Computed values

With GW (G₀W₀@PBEsol), we obtain for zinc telluride (pressure: 1.5 GPa) a computed band-gap energy of 2.4 eV. Experiment gives ZnTe (F-43m) at ambient pressure a band gap of 2.26 eV.
Calculations on rock-salt MgS (Fm-3m) with GGA-PBEsol yield a conduction-band effective mass of 0.34 m0.
With GGA-PBE, we obtain for molybdenum a V/N of 16 Å^3/atom. Experimentally, it has a volume of 15.58 Å³/atom (diffraction).
Calculations on D022 TiAl3 (I4/mmm) (+0.75% biaxial strain in the (001) plane) with GGA-PBEsol yield a D(E) averaged from about 0.2 eV below to about 0.2 eV above E_F of 0.451 states/eV per atom, an average v_F of 4.478 10⁵ m/s, a direction-averaged Drude plasma frequency of 4.192 eV, a Drude ħω_p (ab-plane component) of 4.300 eV, a Drude ħω_p (c-axis component) of 3.969 eV and a mean ρ_0 × λ over crystal directions of 14.34 10⁻¹⁶ Ω m².